1. Nb-Cr-Mo compound Nb2Cr3Mo (space group R-3m, rhombohedral): r²SCAN+rVV10 V/N 15 Å³/atom
2. antifluorite K2SnCl6: PBEsol V/N 27 Å³/atom [experimental value: volume = 27.45 Å³/atom (diffraction)]
3. lanthanum indium selenide (La6InSe8) (space group Fm-3m, cubic): PET-OMat-S (machine-learned potential) V/N 30 Å³/atom
4. zirconium tungsten titanium carbide (Zr2WTi2C5) (space group R3m, rhombohedral): r2SCAN V/N 11 Å³/atom
5. TiS2 (space group C2/m): rev-vdW-DF2 V/N 19 Å³/atom [experimental value: TiS2 (P-3m1): volume = 19.14 Å³/atom (diffraction)]
6. Ta2TiGe3C6 (space group P3m1, trigonal): HISS V/N 13 Å³/atom
7. strontium nickel palladium silicide (SrNiPdSi) (space group P-6m2, hexagonal): r2SCAN V/N 20 Å³/atom
8. La-Zn-Al compound La2Zn5Al3 (space group P-4m2, tetragonal), at a pressure of 1.5 GPa: MACE-MPA-0 (machine-learned potential) V/N 20 Å³/atom